According to SevenNet-l3i5 (machine-learned potential), InGa3N4 in P-4m2 has an average volume per atom of 13 Å3/atom.

At the MACE-MPA-0 (machine-learned potential) level, Pb2HfSnO6 in P4/mmm shows a modulus of rigidity (Hill average) of 79.31 GPa, a Young's modulus (Voigt–Reuss–Hill average) of 203.9 GPa, a stiffness matrix element C11 of 265.8 GPa, a stiffness matrix element C12 of 119.1 GPa, a stiffness matrix element C13 of 94.68 GPa and a stiffness matrix element C33 of 277.7 GPa.

At the GGA-PBEsol level, wurtzite ZnSe in P63mc (+1% biaxial strain in the (0001) plane) (remark: without LO-TO splitting) shows a highest Γ-point phonon frequency of 212 1/cm. Measurements on unstrained ZnSe (zinc blende, F-43m) find a highest zone-centre phonon of 205 cm⁻¹ (powder, 300 K, Raman scattering).

At the PET-OMat-S (machine-learned potential) level, IrRhAl2 in P4/mmm (-1% biaxial strain in the (001) plane) (remark: without LO-TO splitting) shows a highest Γ-point phonon frequency of 415 1/cm.